At the MACE-MPA-0 (machine-learned potential) level, Pt2GaS3 (Cm, #8) shows a volume of 18.9 Å³/atom.
At the vdW-DF-cx level, SrAgO2 (Cmmm, #65) (remark: doubtful: it includes the strain energy of another functional's geometry) shows a formation energy of -1.68 eV/atom.
According to r2SCAN meta-GGA, KTlCdSnSe4 (I222, #23) (using the KTlCdSnTe4 cell parameters) has a calculated band gap of 2.23 eV.
At the r2SCAN meta-GGA level, Ti2Cu4Ni2B (I4/mmm, #139) shows a density of states within about 0.2 eV of the Fermi level of 1.053 states/eV per atom.
At the N12-SX level, Be2Ge2PSbAs2 (P1) (P1 order with 58% unlike pairs) shows a calculated band gap of 0.46 eV.
According to SevenNet-l3i5 (machine-learned potential), GdPtAl4Ge2 (R-3m, #166) has a bulk modulus of 91 GPa.
At the r2SCAN meta-GGA level, BaSrRu2O6 (Imm2) shows a density of states within about 0.2 eV of the Fermi level of 0.247 states/eV per atom, a spin polarisation near the Fermi level of -83.27 % and a largest spin moment on one atom of 1.408 μB.
According to evGW0@r²SCAN, C2Br6Se (P2_1/m, #11) (P = 3 GPa) has a calculated band gap of 2.06 eV.
At the DFT (PBEsol) level, Y2CoIn8 (P4/mmm, #123) (using the Sc2CoIn8 cell parameters) shows an elastic constant C33 of 156.9 GPa, an elastic constant C44 of 44.13 GPa, a Poisson's ratio (Hill average) of 0.286, a longitudinal speed of sound in a polycrystal of 4.327 km/s, a transverse speed of sound in a polycrystal of 2.370 km/s and an elastic Debye temperature of 284.9 K.
At the DFT (PBEsol) level, CrCo2 (Cmcm, #63) (biaxially strained by -1% in the (001) plane) shows a volume of 10.1 Å³/atom.
According to PBEsol+D3, SrAsH (R3m, #160) has a mean electron effective mass of 0.35 m_e.
According to r2SCAN meta-GGA, VPt3 (P6_3/mmc, #194) (FM state) has a formation energy of -0.50 eV/atom. Measurements on VPt3 (I4/mmm) find a formation enthalpy of -110 kJ/mol (direct synthesis calorimetry at 1473 K).
According to r2SCAN meta-GGA, double perovskite Ca2LaNbO6 (uniaxial strain ∥ [001]: -0.5%) has a longest distance from Nb to its first shell of neighbours of 2.027 Å and a mean transverse strain of 0.159 %.
At the rVV10 level, MgCdCl2 (P6_3/mmc, #194) shows a volume of 27.9 Å³/atom.
At the SevenNet-l3i5 (machine-learned potential) level, Hf6ZrTiN2 (P4/mmm, #123) shows an elastic constant C44 of 25.26 GPa, a Poisson's ratio (Hill average) of 0.378, a longitudinal speed of sound in a polycrystal of 3.830 km/s, a transverse speed of sound in a polycrystal of 1.696 km/s and an elastic Debye temperature of 216.7 K.
According to HSE12s, CoAl8 (I4/mmm, #139) (remark: doubtful: the cell is unstable against strain in DFT) has an elastic constant C11 of 69.00 GPa, an elastic constant C12 of 155.5 GPa, an elastic constant C13 of 80.73 GPa, an elastic constant C33 of 163.7 GPa and an elastic constant C44 of 16.51 GPa.